Calculated properties

Ga3Sb2P (Imm2, #44) was studied in r2SCAN+D3(BJ), where its ΔH_f equals -0.28 eV atom⁻¹.

Within DFT (PBEsol), a (0 0 1)-oriented hafnium oxysulfide surface (P2_13, #198) (11.3 Å thick film) (remark: doubtful) is found to have a minimum interatomic distance of 1.910 angstrom.

Within DFT (r2SCAN), Ge9Sn2Si (Cm, #8) is found to have an energy of mixing ΔE_mix (reference states: Ge3Si and Ge3Sn, both in space group Cm) of 6.347 meV/atom.

Within HSE06@PBE, neutral Hf_Zr in HZO (Pc, #7) (24 atoms/cell) is found to have a calculated widest band gap in the vicinity of the Fermi level of 5.786 eV and a calculated energy of the lowest unoccupied state relative to the highest occupied state of 5.786 eV.

Within rev-vdW-DF2, a two-dimensional crystal of diindium pentatelluride (Cmc2_1, #36) (number of layers: 1) is found to have a conduction band minimum below the vacuum level of 4.11 eV.

Within PBE+D3(BJ), a sheet of HfZrSe2Te2 (Pm) (2 layers) (remark: doubtful) is found to have an E_vac − E_F of 4.81 eV.

The (100) surface of SiO2 (Pna21) (5.1 Å film) was studied in RPBE, where its calculated lowest direct bandgap equals 5.759 eV. Experiment gives bulk SiO2 (P42/mnm) an optical gap of 8.75 eV (single crystal, 290 K, optical absorption threshold).

a (11-20)-oriented GaAlSb2 surface (R3m, #160) (4.3 Å thick film) was studied in HSEsol, where its conduction band minimum below the vacuum level equals 3.63 eV.